Simulation summary

At the MACE-MPA-0 (machine-learned potential) level, lanthanum yttrium copper oxide (La$_2$YCu$_3$O$_6$) in C2/m shows a modulus of rigidity (Hill average) of 33.55 GPa, a Young's modulus (Voigt–Reuss–Hill average) of 90.90 GPa, a VRH Poisson's ratio of 0.355, a polycrystalline longitudinal elastic wave velocity v$_l$ of 5.373 km s⁻¹, a speed of sound (shear waves, polycrystal) of 2.549 km s⁻¹ and a Debye temperature from elastic wave velocities of 328.8 K.
According to PBEsol+DMFT, Mo2STe3 in P3m1 (+3% biaxial strain in the (0001) plane, other dimensions held) has a maximum long-time d-shell magnetic moment in the paramagnetic phase of 0.141 μB, a max. instantaneous d moment of 1.809 μB and a m*/m$_{band}$ of 1.172.
At the DFT-PBEsol level, Mn$_7$Ni$_3$ intermetallic in C2/m (remark: not the ground state; doubtful) shows an average of the 12 shortest interatomic distances from the Mn site of 2.461 Å.
According to DFT (r2SCAN), Sr2Rh2Ni in Immm has a density of states within about 0.2 eV of the Fermi energy of 0.842 states/eV per atom.
At the DFT-PBEsol level, Fe$_2$Co$_3$Pt$_4$ intermetallic in C2/m shows a cell length a of 8.263 Å, a b-axis length of 3.749 Å, a lattice constant c of 7.863 Å, a D$_{calc}$ of 15.29 g/cm³, a mean NN distance of 2.570 Å and a lattice parameter β (conventional cell) of 107.5 degrees.
At the rev-vdW-DF2 level, Ru$_5$Pt$_4$ intermetallic in I4/mmm shows a density of states within about 0.2 eV of the Fermi energy of 0.917 states/eV per atom.
At the PET-OMat-S (machine-learned potential) level, lutetium ruthenium gallium carbide (LuRu$_2$GaC) in Cmcm shows a volume per atom of 15.0 Å³/atom.
According to WC, rutile TaO2 in P42/mnm has a density of states within about 0.2 eV of the Fermi energy of 0.403 states/eV per atom.
According to DFT-PBEsol, CsNaZnS2 in C2/c (+3% uniaxial strain along [100]) has an electron band mass of 0.25 m_0.
According to DFT-PBEsol, Ti$_2$Co$_3$Al intermetallic in P4/mmm ((001) plane strained biaxially by -2.25%, remaining dimensions unchanged) has a density of states within about 0.2 eV of the Fermi energy of 0.883 states/eV per atom, an electron spin polarization in an energy window around E$_F$ of 13.07 %, a maximum local spin moment of 0.739 μB, a magnetocrystalline anisotropy energy (positive for an easy axis) of -0.004 meV atom⁻¹, a MAE density (easy axis if positive) of -0.049 MJ/m³ and a local orbital moment on the most magnetic species of 0.014 μB.
At the r²SCAN0 level, monoclinic BaBiNaS3 in P21/m, No. 11 (keeping the BaAgBiS3 lattice) shows a computed lowest direct bandgap of 3.075 eV.
According to DFT (r2SCAN), Ca3WO6 in P21/c (+0.5% biaxial strain in the (100) plane) has an electron band mass of 1.17 m_0.
According to hybrid DFT (HSE06), manganese oxide (MnO$_2$) in Pnnm has a maximum local spin moment of 2.840 μB. Experiment gives MnO2 (P42/mnm) an ordered moment of 2.34 μB (for Mn).
At the r²SCAN+SOC level, lutetium scandium manganese carbide (LuScMn$_4$C$_4$) in F222 (biaxial ε$_∥$ = +2.4%, (001) plane) shows a density of states within about 0.2 eV of the Fermi energy of 0.739 states/eV per atom.
At the rev-vdW-DF2 level, Nb$_3$TeI$_7$ in P3m1 ([11-20] axis strained uniaxially by +0.8%) shows an electron band mass of 0.80 m_0.
According to DFT-PBEsol, CoPd3 in R-3m has a cell length a of 2.698 Å, a lattice constant c of 26.05 Å, a D$_{calc}$ of 11.47 g/cm³, a mean NN distance of 2.600 Å, a d$_{min}$(Co–first shell) of 2.567 Å and a longest Co–neighbour distance in the first coordination sphere of 2.698 Å.